When AsMo3 (space group Pm-3n, no. 223) is calculated with r2SCAN meta-GGA, the density is 10.03 g/cm³, the energy above competing phases is 162 meV/atom, the cohesive energy is 4.96 eV/atom and the states at Fermi level is 0.57 per eV per atom.
When Rb2Ba2U2O9 (space group C2) is calculated with r2SCAN meta-GGA, the density is 6.52 g/cm³, the energy above competing phases is 45 meV/atom and the cohesive energy is 5.88 eV/atom.
We ran HSE06 hybrid DFT on TlAl4As5 (space group I-4) and found that its computed least direct gap is 2.00 eV.
We ran DFT (PBEsol) on BaAg2TiSe4 (space group P2/c) and found that its volume is 28.4 Å³/atom.
When LiCuF4 (space group P21212) is calculated with r2SCAN meta-GGA, the net magnetic moment is 0.00 μB/atom.
When maricite NaMnPO4 (space group Pnma) is calculated with r2SCAN+U, the density is 3.59 g/cm³ and the energy above competing phases is 9 meV/atom. In experiments on it, the density is 3.41 g/cm³ (natrophilite, olivine type, measured specific gravity, natural mineral).
We ran r2SCAN meta-GGA on CuS2V (space group P63mc, no. 186) and found that its largest atomic moment is 1.17 μB, its magnetisation is 0.00 T and its lead of parallel spins over the best other order is -71 meV per magnetic atom.
When BNbPt (space group Pnma, no. 62) is calculated with r2SCAN meta-GGA, the net magnetic moment is 0.00 μB/atom.
When Eu3PbTe4 (space group Pmmm, no. 47) is calculated with r2SCAN+rVV10 (remark: the magnetic order is undecided), the net magnetic moment is 2.62 μB/atom.
We ran r2SCAN meta-GGA on Cl6NaU2 (space group P-3, no. 147) and found that its formation energy is -2.09 eV/atom.
We ran r2SCAN+rVV10 on BrFeGeO3 (space group R-3, no. 148) and found that its volume is 19.0 Å³/atom.
When IrS2 (space group Pnma, no. 62) is calculated with r2SCAN meta-GGA, the net magnetic moment is 0.00 μB/atom.
When AuCsTe (space group Pmma, no. 51) is calculated with rev-vdW-DF2, the volume is 39.4 Å³/atom. As measured, it has a volume of 39.55 Å³/atom (diffraction).
We ran r2SCAN meta-GGA on CuMoRbS4 (space group I-4, no. 82) and found that its density is 3.43 g/cm³, its energy above competing phases is -2 meV/atom and its cohesive energy is 4.01 eV/atom.
When NbO4V (space group I41md, no. 109) (transition: Curie) is calculated with r2SCAN+rVV10 fit to orders, Monte Carlo, the Curie temperature by the fit to orders is 120 K.
We ran DFT (PBE) on Ta4AlGe (space group P4/nbm) and found that its volume is 17.1 Å³/atom.